Simulation summary

When AgHgAsSe3 in Cc is calculated with r²SCAN+rVV10, the ΔH_f is -0.18 eV atom⁻¹.
We ran a learned potential, quasi-harmonic to first order, on a structure that the potential relaxed and DFT didn't on rhombohedral Cs2La3SbTe4 in #166 and found that its orientationally averaged coefficient of linear thermal expansion α at 300 K from a machine-learned interatomic potential is 13.3 ×10⁻⁶ K⁻¹, its MLIP-predicted mean CLTE, 300 K to 1000 K is 13.4 ×10⁻⁶ K⁻¹, its average Grüneisen parameter at 300 K from a machine-learning potential is 1.30, its thermal pressure coefficient at 300 K from a machine-learning potential is 1.31 MPa/K, its a-axis CTE at 300 K (MLIP) is 11.5 ×10⁻⁶ K⁻¹ and its linear thermal expansion coefficient along the b axis at 300 K from a machine-learned potential is 11.5 ×10⁻⁶ K⁻¹.
When monoclinic calcium magnesium selenide (CaMg3Se4) in #6 is calculated with HSEsol, the total magnetic moment per atom is 0.00 μB per atom.
As measured, Os (P63/mmc) has a density of 22.61 g/cm³ (hexagonal) and a cohesive energy of 8.11 eV per atom (hcp, 298.15 K). When hexagonal close-packed osmium is calculated with DFT (PBE), the volumetric mass density is 22.13 g/cm3, the E_coh is 8.41 eV atom⁻¹ and the total density of states (TDOS) at E_F is 0.62 per eV per atom.
When orthorhombic rubidium potassium oxide (RbKO) in #62 is calculated with DD-r²SCANH with spin-orbit coupling, the DD-r²SCANH E_g(min. direct) − E_g(fundamental) is 0.00 eV.
We ran r2SCAN meta-GGA on orthorhombic cobalt nickel silicide (CoNiSi) in #62 and found that its volumetric mass density is 7.68 g/cm3, its decomposition energy (negative if stable) is 16 meV/atom, its E_coh is 5.09 eV atom⁻¹ and its total density of states (TDOS) at E_F is 0.43 per eV per atom.
We ran DFT (PBE) on GdZnIn in P63mc and found that its G is 44.8 GPa and its Young's modulus is 108 GPa.
We ran r²SCANh on tetragonal lead thorium oxide (PbThO3) in #129 and found that its ΔH_f is -3.01 eV atom⁻¹.
When FeV3O9 in C2/c is calculated with r²SCAN+U, the theoretical energy band gap is 2.58 eV.
We ran r²SCAN+rVV10 on AlSbO3 in R3m and found that its volumetric mass density is 5.80 g/cm3, its decomposition energy (negative if stable) is 114 meV/atom and its E_coh is 5.32 eV atom⁻¹.
We ran DFT (PBE) on CaBeSi in P63/mmc and found that its ΔH_f is -0.34 eV atom⁻¹.
We ran r2SCAN meta-GGA on ZrIrP in F-43m and found that its total magnetic moment per atom is 0.00 μB per atom.
When rhombohedral sodium copper titanium telluride (NaCu2Ti2Te4) in #160 (non-spin-polarized) is calculated with r2SCAN meta-GGA, the theoretical energy band gap is 0.00 eV.
When monoclinic potassium iron selenide (KFeSe2) in #15 (transition: Néel) is calculated with r²SCAN linear response, mean field, the Néel temperature in the mean-field approximation (linear response) is 1786 K.
We ran r²SCAN+rVV10 on monoclinic EuH2S2 in #11 and found that its highest magnetic moment on any atom is 6.79 μ_B, its magnetic polarization J is 0.87 T and its lowest energy among non-FM spin configurations, referenced to FM is 2 meV per magnetic atom.
We ran rev-vdW-DF2 on orthorhombic LuHS2 in #36 and found that its total magnetic moment per atom is 0.00 μB per atom.
We ran r2SCAN meta-GGA on orthorhombic Sr-Rh compound Sr2Rh in #62 and found that its volume per atom is 30.1 Å³/atom.
We ran HSEsol on monoclinic LiNbI2Br4 in #12 and found that its ΔH_f is -0.98 eV atom⁻¹.
We ran r²SCAN+rVV10 on Na2LiAlF6 in P21/c and found that its total magnetic moment per atom is 0.00 μB per atom.
As measured, BaAg2SnSe4 (I222) has a density of 5.88 g/cm³ (orthorhombic, calculated from X-ray cell). We ran r2SCAN meta-GGA on orthorhombic barium silver tin selenide (BaAg2SnSe4) in #23 and found that its volumetric mass density is 5.71 g/cm3, its decomposition energy (negative if stable) is -33 meV/atom and its E_coh is 3.52 eV atom⁻¹.
When CaTe (Fm-3m) is measured, the volume is 31.93 Å³/atom (diffraction). When rock salt calcium telluride is calculated with r2SCAN meta-GGA, the volume per atom is 32.5 Å³/atom.
When monoclinic yttrium hafnium niobium oxide (YHf2NbO8) in #5 is calculated with r2SCAN meta-GGA, the ΔH_f is -3.58 eV atom⁻¹.
We ran r2SCAN meta-GGA on C15 SrAl2 and found that its volume per atom is 23.5 Å³/atom.
When monoclinic copper cobaltite in #10 is calculated with r2SCAN meta-GGA, the volumetric mass density is 5.34 g/cm3, the decomposition energy (negative if stable) is 117 meV/atom, the E_coh is 4.60 eV atom⁻¹ and the total density of states (TDOS) at E_F is 0.20 per eV per atom.
We ran r2SCAN meta-GGA on ZnCo3S4 in I-42m and found that its volume per atom is 18.4 Å³/atom.
When Sr2MnGaO5 in P4/nmm is calculated with r²SCAN+U, the ΔH_f is -2.58 eV atom⁻¹.
Experiment gives RbSnF3 (P21/c) a volume of 20.64 Å³/atom (296 K, diffraction). When hexagonal rubidium tin fluoride (RbSnF3) in #186 is calculated with r2SCAN meta-GGA, the volume per atom is 27.9 Å³/atom.
When monoclinic gold iridium fluoride (AuIrF8) in #12 is calculated with DFT (PBE), the total magnetic moment per atom is 0.00 μB per atom.
We ran r²SCAN+U on monoclinic sodium lead iron oxide (NaPb2FeO6) in #6 and found that its highest magnetic moment on any atom is 3.98 μ_B, its magnetic polarization J is 0.00 T and its lowest energy among non-FM spin configurations, referenced to FM is -70 meV per magnetic atom.
When tetragonal strontium nickel manganese oxide (Sr2NiMnO5) in #123 is calculated with r2SCAN meta-GGA, the highest magnetic moment on any atom is 2.39 μ_B and the magnetic polarization J is 0.00 T.
We ran DFT (PBE) on tetragonal europium tungsten nitride (Eu3W2N7) in #139 and found that its theoretical energy band gap is 0.00 eV.
When orthorhombic rubidium lithium manganese sulfide (Rb2Li3MnS4) in #72 is calculated with r2SCAN meta-GGA, the ΔH_f is -1.31 eV atom⁻¹.